Computed values

* Ni2Sn [P6_3/mmc]: PBEsol (remark: without LO-TO splitting) top zone-centre optical mode 262 1/cm
* tetragonal HfO2, under uniaxial strain of +2% in the [001] direction, other dimensions fixed: PBEsol (remark: without LO-TO splitting) top zone-centre optical mode 673 1/cm; vs measured: unstrained HfO2 (P21/c): highest zone-centre phonon 773 cm⁻¹ (Raman scattering)
* wurtzite GaAs, under uniaxial strain of -2.4% in the [1-100] direction, other dimensions fixed: SevenNet-0 (machine-learned potential) (remark: without LO-TO splitting) top zone-centre optical mode 226 1/cm; vs measured: GaAs (P63mc): highest zone-centre phonon 267 cm⁻¹ (nanostructure, Raman scattering at room temperature)
* GaBNP [P-6m2], +0.5% (0001) biaxial strain: LDA (remark: without LO-TO splitting) top zone-centre optical mode 969 1/cm
* YGa4N5 [Immm]: PET-OMAD-S (machine-learned potential) (remark: without LO-TO splitting) top zone-centre optical mode 661 1/cm
* AgInSn [F-43m]: PET-OMAD-S (machine-learned potential) (remark: without LO-TO splitting) top zone-centre optical mode 131 1/cm
* Sn5ZnP2BiAs [Amm2]: PBE (remark: without LO-TO splitting) top zone-centre optical mode 378 1/cm
* OsSb2 [Pnnm], -2% uniaxial strain along [100]: PET-OMat-S (machine-learned potential) (remark: without LO-TO splitting) top zone-centre optical mode 233 1/cm
* ZrHf3N4 [R-3m]: SevenNet-l3i5 (machine-learned potential) (remark: without LO-TO splitting) top zone-centre optical mode 474 1/cm
* FePd3B4 [Cm]: MACE-MPA-0 (machine-learned potential) (remark: without LO-TO splitting) top zone-centre optical mode 756 1/cm
* NbMoN2 [Pmm2]: MACE-MPA-0 (machine-learned potential) (remark: without LO-TO splitting) top zone-centre optical mode 554 1/cm
* ZnSiN2 [R3m], +1.6% (0001) biaxial strain: PET-MAD-S 1.6+D3(BJ) (machine-learned potential) (remark: without LO-TO splitting) top zone-centre optical mode 1012 1/cm
* delafossite AgInO2 [R-3m]: PET-OMat-S (machine-learned potential) (remark: without LO-TO splitting) top zone-centre optical mode 564 1/cm; vs measured: highest zone-centre phonon 614 cm⁻¹ (3-layer polytype, powder, Raman)
* wurtzite LiCl, +4.5% [0001]/[11-20] shear strain: PBEsol (remark: without LO-TO splitting) top zone-centre optical mode 374 1/cm; vs measured: LiCl (Fm-3m): highest zone-centre phonon 201 cm⁻¹ (film, far-infrared transmission)
* CsCl-type RbCl, uniaxially strained by +2.4% along [110]: PBEsol (remark: without LO-TO splitting) top zone-centre optical mode 110 1/cm; vs measured: RbCl (Fm-3m): highest zone-centre phonon 118 cm⁻¹ (film, far-infrared transmission)
* SnSSe [P6_3mc], +1.6% (0001) biaxial strain: PBE+D3(BJ) (remark: without LO-TO splitting) top zone-centre optical mode 305 1/cm
* Cs2LiBiBr6 [P4/mmm]: PET-OMat-S (machine-learned potential) (remark: without LO-TO splitting) top zone-centre optical mode 181 1/cm
* alpha-Sn, at a pressure of 1.5 GPa: RPBE (remark: without LO-TO splitting) top zone-centre optical mode 179 1/cm; vs measured: Sn (diamond cubic (alpha-Sn), Fd-3m): highest zone-centre phonon 198 cm⁻¹ (film, 300 K, Raman spectroscopy)
* PbSiP2 [P3m1]: SevenNet-l3i5+D3(BJ) (machine-learned potential) (remark: without LO-TO splitting) top zone-centre optical mode 505 1/cm
* CdHgSeTe [P3m1]: MACE-MPA-0+D3(BJ) (machine-learned potential) (remark: without LO-TO splitting) top zone-centre optical mode 161 1/cm
* ordered GaSe0.5S0.5 [P-6m2], -0.5% (0001) biaxial strain: PET-OMat-S+D3(BJ) (machine-learned potential) (remark: without LO-TO splitting) top zone-centre optical mode 341 1/cm; vs measured: unstrained GaSe0.5S0.5 (alloy, layered hexagonal, P63/mmc): highest zone-centre phonon 340 cm⁻¹ (Raman spectroscopy)
* ordered Mg0.25Cd0.25Zn0.5O [Cm]: MACE-MPA-0 (machine-learned potential) (remark: without LO-TO splitting) top zone-centre optical mode 523 1/cm
* TaHfC2 [P4/mmm], on the lattice of TaNbC2: PBEsol (remark: without LO-TO splitting) top zone-centre optical mode 674 1/cm
* C, sheet: PBE (remark: without LO-TO splitting) top zone-centre optical mode 1570 1/cm